{"formula": "TiNbAu", "sg": "P4/nmm, tetragonal", "case": "at 4 GPa", "xc": "SevenNet-l3i5 (machine-learned potential)", "volume [Å³/atom]": 17.1}
{"formula": "Hf3Pd", "sg": "P4/mmm, tetragonal", "xc": "optPBE-vdW", "density of states within about 0.2 eV of the Fermi level [states/eV per atom]": 0.929, "mean Fermi velocity [10⁵ m/s]": 3.111}
{"formula": "Sc2SnP", "sg": "R-3m", "xc": "r2SCAN meta-GGA", "density of states within about 0.2 eV of the Fermi level [states/eV per atom]": 0.351, "mean Fermi velocity [10⁵ m/s]": 5.282}
{"formula": "Ta2Ru2IrCo3", "sg": "C2/m, monoclinic", "xc": "HSE06 hybrid DFT", "formation energy [eV/atom]": -0.07}
{"formula": "KCaBr3", "sg": "Cmcm", "case": "-0.75% biaxial strain in the (001) plane", "xc": "r2SCAN meta-GGA", "calculated band gap [eV]": 5.11}
{"formula": "MgZrIrAl", "sg": "F-43m, cubic", "xc": "PET-OMat-S (machine-learned potential)", "lowest optical phonon at the zone centre (negative if imaginary) [cm⁻¹]": 144.5, "mean lattice thermal conductivity at 300 K [W/(m K)]": 5.388, "mean lattice thermal conductivity at 300 K with a single isotope of each element [W/(m K)]": 5.446}
{"formula": "ordered Ga0.5Al0.5N", "sg": "Pmmn, orthorhombic", "xc": "r2SCAN meta-GGA", "lowest optical phonon at the zone centre (negative if imaginary) [cm⁻¹]": 169.4, "mean lattice thermal conductivity at 300 K [W/(m K)]": 19.59, "mean lattice thermal conductivity at 300 K with a single isotope of each element [W/(m K)]": 19.71}
{"formula": "C15 TiCr2", "experiment": "TiCr2 (P63/mmc): volume = 14.05 Å³/atom (diffraction)", "xc": "DFT-LDA", "volume [Å³/atom]": 12.6}
{"formula": "Hf3S4Se2", "sg": "Cm, monoclinic", "xc": "r²SCAN+D3(BJ)", "formation energy [eV/atom]": -1.78}
{"formula": "L12 Ni3Sn", "sg": "Pm-3m, cubic", "xc": "PBEsol+DMFT", "largest lasting moment of a d shell in the paramagnet [μB]": 0.092, "largest instantaneous moment of a d shell [μB]": 0.985, "mass enhancement of the quasiparticles": 1.598}
{"formula": "wurtzite ZnS", "sg": "P63mc, hexagonal", "experiment": "ZnS (F-43m): thermal conductivity = 27 W/(m K) (300 K); ZnS (phase not stated): thermal conductivity = 27 W/(m K) (polycrystal, CVD, multispectral grade); ZnS (wurtzite, P63mc): thermal conductivity = 27 W/(m K) (in the basal plane)", "xc": "DFT (PBEsol)", "lowest optical phonon at the zone centre (negative if imaginary) [cm⁻¹]": 69.07, "mean lattice thermal conductivity at 300 K [W/(m K)]": 41.17, "lattice thermal conductivity across the c axis at 300 K [W/(m K)]": 40.58, "lattice thermal conductivity along the c axis at 300 K [W/(m K)]": 42.34, "mean lattice thermal conductivity at 300 K with a single isotope of each element [W/(m K)]": 47.04}
{"formula": "zincblende CuO", "experiment": "CuO (C2/c): volume = 10.11 Å³/atom (diffraction)", "xc": "r2SCAN meta-GGA", "volume [Å³/atom]": 11.2}